Crystal  Space group  Functional  Remark  Result  lab value
L12 Co3Pt  -  r²SCAN  -  maximum atomic magnetic moment μ_max 2.12 μ_B; volume magnetization μ_0M 1.52 T; unsigned degree of spin polarisation at E_F 67 %; E(lowest non-FM order) − E(FM) 165 meV per magnetic atom  Co3Pt (phase not stated): saturation magnetisation = 1.382 T
Cu3ZrO4  Pm-3m  r²SCAN  the magnetic order is undecided  maximum atomic magnetic moment μ_max 0.24 μ_B; volume magnetization μ_0M 0.14 T; unsigned degree of spin polarisation at E_F 90 %; E(lowest non-FM order) − E(FM) 3 meV per magnetic atom  -
Ca2VO4  Pbca  r²SCAN+U  -  maximum atomic magnetic moment μ_max 0.76 μ_B; volume magnetization μ_0M 0.00 T; E(lowest non-FM order) − E(FM) -35 meV per magnetic atom  -
CuZn3O4  Pc  r²SCAN+U+rVV10  the magnetic order is undecided  maximum atomic magnetic moment μ_max 0.70 μ_B; volume magnetization μ_0M 0.00 T; E(lowest non-FM order) − E(FM) 0.0 meV per magnetic atom  -
Ti2VZn  P42/mmc  r²SCAN  -  maximum atomic magnetic moment μ_max 1.77 μ_B; volume magnetization μ_0M 0.00 T; unsigned degree of spin polarisation at E_F 0.00 %; E(lowest non-FM order) − E(FM) -160 meV per magnetic atom  -
AgV2O5  Pnma  r²SCAN+U  -  maximum atomic magnetic moment μ_max 0.66 μ_B; volume magnetization μ_0M 0.00 T; E(lowest non-FM order) − E(FM) -4 meV per magnetic atom  -
Al3CrO6  P-31c  r²SCAN+U  -  maximum atomic magnetic moment μ_max 2.46 μ_B; volume magnetization μ_0M 0.00 T; E(lowest non-FM order) − E(FM) -132 meV per magnetic atom  -
Cs4Pb2CoMnF12  C2  r²SCAN  -  maximum atomic magnetic moment μ_max 4.18 μ_B; volume magnetization μ_0M 0.00 T; E(lowest non-FM order) − E(FM) -18 meV per magnetic atom  -
RuIrTeO6  P21/c  r²SCAN+rVV10  -  maximum atomic magnetic moment μ_max 0.79 μ_B; volume magnetization μ_0M 0.00 T; unsigned degree of spin polarisation at E_F 0.00 %; E(lowest non-FM order) − E(FM) -69 meV per magnetic atom  -
TiFeIr2  Fm-3m  r²SCAN  -  maximum atomic magnetic moment μ_max 3.35 μ_B; volume magnetization μ_0M 0.88 T; unsigned degree of spin polarisation at E_F 58 %  -
Na2CuCoF7  C2/c  r²SCAN+U  -  maximum atomic magnetic moment μ_max 3.05 μ_B; volume magnetization μ_0M 0.00 T; E(lowest non-FM order) − E(FM) -37.2 meV per magnetic atom  -
Fe7(BF4)F20  P1  r²SCAN+U  -  maximum atomic magnetic moment μ_max 4.08 μ_B; volume magnetization μ_0M 0.14 T; E(lowest non-FM order) − E(FM) -125 meV per magnetic atom  -
NaOsO3  R-3  HSE  -  maximum atomic magnetic moment μ_max 1.34 μ_B; volume magnetization μ_0M 0.00 T; E(lowest non-FM order) − E(FM) -167 meV per magnetic atom  NaOsO3 (perovskite, Pnma): ordered moment = 1 μB (for Os)
Mn4SiB2  C2/m  r²SCAN  the magnetic order is undecided  maximum atomic magnetic moment μ_max 2.89 μ_B; volume magnetization μ_0M 0.65 T; unsigned degree of spin polarisation at E_F 37 %  -
GeV2Se5  P-1  r²SCAN+rVV10  -  maximum atomic magnetic moment μ_max 1.59 μ_B; volume magnetization μ_0M 0.20 T; unsigned degree of spin polarisation at E_F 99 %; E(lowest non-FM order) − E(FM) 5 meV per magnetic atom  -
Ba2MgMn2Zn5Ge2As2  I4/mmm  r²SCAN  -  maximum atomic magnetic moment μ_max 3.93 μ_B; volume magnetization μ_0M 0.00 T; unsigned degree of spin polarisation at E_F 0.00 %; E(lowest non-FM order) − E(FM) -413 meV per magnetic atom  -